Simulation summary

SCAN+rVV10 run on double perovskite NbScBa2O6 in Fm-3m finished: calculated band-gap energy = 3.23 eV
TPSSh run on GeSi2 in I41/amd finished: calculated band-gap energy = 1.02 eV
BEEF-vdW run on B3N2As in P3m1 finished: calculated band-gap energy = 0.00 eV
HLE17 run on As4SiS8 in F-43m, P = 1 GPa finished: calculated band-gap energy = 1.39 eV
HISS run on Zn6MgSe6Te in R3m finished: calculated band-gap energy = 1.67 eV
GLLB-SC run on Ga2MgTe3Se in P1 finished: calculated band-gap energy = 2.65 eV
SG4 run on TiWTa in Amm2, lattice fixed to that of TaWMo finished: calculated band-gap energy = 0.00 eV
GGA-PBEsol run on Ca3Se2Te in P-3m1 finished: calculated band-gap energy = 1.34 eV
HSE03 run on NiCo7Ti4 in P2/m, P = 20 GPa finished: calculated band-gap energy = 0.00 eV
HSE run on RhRbCs2Cl6 in Fm-3m, sheared by +3% between the [110] and [001] axes finished: calculated band-gap energy = 3.51 eV
HSE run on PbZnK2O4 in P2/m, lattice fixed to that of K2CdPbO4 finished: calculated band-gap energy = 2.26 eV
HSE run on Sn2Ge2S2TeSe in Pm finished: calculated band-gap energy = 1.22 eV
DD-r2SCANH run on PoSe2 in C2/m finished: calculated band-gap energy = 1.02 eV
HSE run on In5Sb3Se3 in Pmm2 finished: calculated band-gap energy = 0.43 eV
evGW0@r2SCAN run on Rb4HgP2 in R-3m finished: calculated band-gap energy = 1.75 eV
HISS run on Ga2Au2CaSr in P-3m1, +0.75% uniaxial strain parallel to [1-100] finished: calculated band-gap energy = 0.00 eV
LDA run on InAl3P2As2 in P-4m2, -1% uniaxial strain along [110] finished: calculated band-gap energy = 1.25 eV
r2SCAN+rVV10 run on HgBr2 in P3m1, on the lattice of CdBr2 finished: calculated band-gap energy = 1.99 eV; vs expt.: unstrained HgBr2 (Cmc21): band gap 3.5 eV (end member of Hg(Br,I)2 series)
GGA-PBEsol run on NiCoIn2Sb2 in R3m, (10-10) in-plane biaxial strain of +1%, no out-of-plane cell relaxation finished: calculated band-gap energy = 0.00 eV
DD-r2SCANH run on IrRbS2 in P-3m1 finished: calculated band-gap energy = 2.44 eV
HSE run on CaTiF6 (calcium hexafluorotitanate) in Fm-3m finished: calculated band-gap energy = 7.13 eV
HSE run on Mg5HgCdS7 in R3m finished: calculated band-gap energy = 2.30 eV
r²SCAN run on CoSrSi6 in P4/mmm finished: calculated band-gap energy = 0.00 eV
HISS run on Heusler Co2MnGa in Fm-3m, +4.5% uniaxial strain along [111] finished: calculated band-gap energy = 0.00 eV; vs expt.: unstrained Co2MnGa (Fm-3m): band gap 0 eV (a metal, no gap)
revPBE0 run on Cu2SnCl6 in R-3 finished: calculated band-gap energy = 3.06 eV
LDA run on AlGa5N6 in Pmm2 finished: calculated band-gap energy = 2.08 eV
HSE run on Mo2CaO4 in I41/amd, +1.2% uniaxial strain parallel to [100] finished: calculated band-gap energy = 2.20 eV
HSE run on GeSi3 in P-6m2, -2% biaxial strain in the (0001) plane finished: calculated band-gap energy = 0.94 eV
r²SCAN run on AuAsO2 in P21/m (remark: doubtful: this method may have relaxed the cell to another structure than the given one) finished: calculated band-gap energy = 1.34 eV
HISS+SOC run on TiCdCu2S4 in I-42m finished: calculated band-gap energy = 2.20 eV
B1WC run on 2H-germanium finished: calculated band-gap energy = 0.52 eV
SOGGA run on Pt (platinum), +1% equibiaxial strain in (110) finished: calculated band-gap energy = 0.00 eV; vs expt.: unstrained Pt (Fm-3m): band gap 0 eV (a metal, no gap)